Compound & Space group & System & experimental value & Functional & Remark & Calculated band gap [eV] \\
\hline
Pt₈SeS₇ & P1, No. 1 & uniaxial strain ∥ [010]: +1.6%, transverse dimensions constant & - & DFT (PBEsol) & - & 0.2 \\
MgHg4SeTe4 & R3m & - & - & hybrid DFT (HSE06) & - & 0.0 \\
HfTi2VO8 & C222 & +0.8% biaxial strain in the (100) plane & - & DFT (PBEsol) & - & 0.0 \\
intermetallic Cu₇Ag₂ & P3̄1m, No. 162 & shear strain of +4.5% between the [0001] and [11̄00] directions & - & r2SCAN+SOC & - & 0.0 \\
intermetallic Nb₂Pd₄InGa & Pmmm, No. 47 & - & - & WC & - & 0.0 \\
intermetallic PtPd₂Zn₆ & C2/m, No. 12 & under biaxial strain of -0.75% in the (001) plane & - & HISS & - & 0.0 \\
intermetallic PtCu₃Al₆ & P3m1, No. 156 & - & - & WC & - & 0.0 \\
intermetallic LaFeCo & Imma, No. 74 & - & - & vdW-DF-C09 & - & 0.0 \\
intermetallic TiTa₅Al₂ & P4̄m2, No. 115 & - & - & AM05 & - & 0.0 \\
palmierite-type Ba₃Nb₂O₈ & - & under biaxial strain of +1% in the (0001) plane & - & r2SCAN0 & - & 7.2 \\
Hf₃TiN₂ (hafnium titanium nitride) & Amm2, No. 38 & under biaxial strain of +1% in the (001) plane & - & hybrid DFT (HSE06) & - & 0.0 \\
CrGaB₂O₆ & R3̄, No. 148 & up-up-down spin configuration & - & DFT (PBEsol) & - & 2.1 \\
Cd₂ScBiO₆ (cadmium scandium bismuth oxide) & R3, No. 146 & - & - & hybrid DFT (HSE06) & - & 2.7 \\
MgAl₁₀O₁₆ (magnesium aluminum oxide) & R3m, No. 160 & +1.6% [11̄00] uniaxial strain & - & evGW0@r2SCAN & - & 7.8 \\
BaLa₂O₄ (barium lanthanum oxide) & Cmcm, No. 63 & +1.5% [100] uniaxial strain & - & evGW0@r2SCAN & - & 4.2 \\
Y₂TeO₆ & I4̄2m, No. 121 & - & - & evGW@r2SCAN & - & 5.7 \\
ZrTa₂VS₈ (zirconium tantalum vanadium sulfide) & P2/m, No. 10 & - & - & HSE06+D3(BJ) & - & 0.0 \\
Hf3ZrS5Te3 & P3m1 & +2.4% biaxial strain in the (0001) plane & - & sX-LDA & doubtful: the gap is so narrow that the bands may be crossed or inverted & 0.1 \\
SbAs₃Se₆ & P2₁/m, No. 11 & -0.8% [100] uniaxial strain & - & HSE06+D3 & - & 0.9 \\
Sc₄BiSe₃ (scandium bismuth selenide) & Pmmm, No. 47 & - & - & hybrid DFT (HSE06) & - & 0.0 \\
C₁₀H₁₀AuN₂Se₈ & P1̄, No. 2 & - & - & GW (G0W0@r2SCAN) & - & 0.6 \\
chalcopyrite silver aluminum disulfide & I4̄2d, No. 122 & shear strain of +1.5% between the [110] and [001] directions & unstrained AgAlS2 (I-42d): band gap = 3.13 eV (single crystal, room-temperature gap) & DD-RSH-CAM & - & 3.7 \\
intermetallic BaCaPb₄ & Pnma, No. 62 & under biaxial strain of +3% in the (010) plane & - & hybrid DFT (HSE06) & - & 0.0 \\
Rb3RhH6 & Fm-3m & at 3 GPa & - & mBJ & - & 4.2 \\